Crystal	Space group	Functional	Remark	Result	observed
Mn2Pd3CuIn2	R3m	r²SCAN	-	largest atomic moment 4.17 μB; magnetisation 0.81 T; size of the spin polarisation at Fermi level 6 %; lead of parallel spins over the best other order 16 meV per magnetic atom	-
rhombohedral F₆NiSn	R3̄	r2SCAN+U	-	largest atomic moment 1.76 μB; magnetisation 0.00 T; lead of parallel spins over the best other order -1.2 meV per magnetic atom	-
triclinic GeO₆V₂	P1̄	r2SCAN+U	the magnetic order is undecided	largest atomic moment 0.81 μB; magnetisation 0.25 T; lead of parallel spins over the best other order 0.0 meV per magnetic atom	-
CrIrO4	Cmmm	r²SCAN	the magnetic order is undecided	largest atomic moment 2.02 μB; magnetisation 0.27 T; size of the spin polarisation at Fermi level 12 %; lead of parallel spins over the best other order 3 meV per magnetic atom	-
monoclinic CaCoGe₂O₆	C2/c	r2SCAN+U	-	largest atomic moment 2.62 μB; magnetisation 0.00 T; lead of parallel spins over the best other order -3 meV per magnetic atom	ordered moment 3.28 μB (for Co, 1.4 K, neutron powder diffraction)
orthorhombic NiPr₃Si₃	Imm2	r²SCAN	4f moments left out; the magnetic order is undecided	largest atomic moment 0.11 μB; magnetisation 0.05 T; size of the spin polarisation at Fermi level 27 %	-
triclinic Li₅Mn₂Ni₃O₁₀	P1̄	r2SCAN+U	-	largest atomic moment 2.61 μB; magnetisation 0.00 T; lead of parallel spins over the best other order -9.6 meV per magnetic atom	-
Co2Zn11	I-43m	r²SCAN	-	largest atomic moment 0.87 μB; magnetisation 0.10 T; size of the spin polarisation at Fermi level 58 %; lead of parallel spins over the best other order 22 meV per magnetic atom	-
Fe2GeO4	Fd-3m	r2SCAN+U	-	largest atomic moment 3.48 μB; magnetisation 0.00 T; lead of parallel spins over the best other order -3 meV per magnetic atom	ordered moment 4.05 μB (for Fe, the largest amplitude of a modulated moment, at 1.8 K, by neutron diffraction, on a powder)
monoclinic O₂₂V₉	P2₁/m	r²SCAN	the magnetic order is undecided	largest atomic moment 0.31 μB; magnetisation 0.03 T; size of the spin polarisation at Fermi level 91 %; lead of parallel spins over the best other order 0.0 meV per magnetic atom	-
Mn4FeAl5	P4/mmm	r²SCAN	-	largest atomic moment 3.15 μB; magnetisation 0.00 T; size of the spin polarisation at Fermi level 0.00 %; lead of parallel spins over the best other order -40 meV per magnetic atom	-
monoclinic NbO₈V₃	Cm	r²SCAN	-	largest atomic moment 1.32 μB; magnetisation 0.32 T; lead of parallel spins over the best other order 4 meV per magnetic atom	-